At the HSE06@PBE level, LaLuO$_{3}$ [P3m1] (-2.4% (0001) biaxial strain) shows a computed smallest direct gap of 6.257 eV. Experiment gives unstrained LaLuO3 (perovskite, Pnma) an optical gap of 5.6 eV. According to GGA-PBEsol, ordered Zn$_{0.75}$Hg$_{0.25}$Se [Pm] (-1.5% equibiaxial strain in (010), other strain components zero) has a computed smallest direct gap of 0.550 eV. According to RPBE, ordered In$_{0.4}$Al$_{0.6}$P$_{0.4}$As$_{0.6}$ [R3m] (-1.5% equibiaxial strain in (11$\bar{2}$0), other strain components zero) has a computed smallest direct gap of 0.864 eV. According to HSE, a 2D sheet of ordered W$_{0.5}$Mo$_{0.5}$O$_{3}$ (+1.6% in-plane biaxial strain) has a computed smallest direct gap of 1.771 eV. According to HSE, Ce$_{3}$ZrO$_{8}$ [C2/m] has a computed smallest direct gap of 3.728 eV. According to HSE, Ga$_{2}$AlAs$_{2}$Bi [I$\bar{4}$m2] (in the Ga$_{2}$AlAs$_{2}$Sb lattice) has a computed smallest direct gap of 0.292 eV. According to HSE06@PBE, chalcopyrite AgInS$_{2}$ (-1% (110) biaxial strain) has a computed smallest direct gap of 1.436 eV. In the lab, unstrained AgInS2 (I-42d) shows a band gap of 1.87 eV (300 K). At the HSE level, ordered Mg$_{0.5}$Zn$_{0.5}$O [Pmn2$_{1}$] shows a computed smallest direct gap of 3.474 eV. When Mg0.5Zn0.5O (alloy, P63mc) is measured, the band gap is 4.5 eV (film).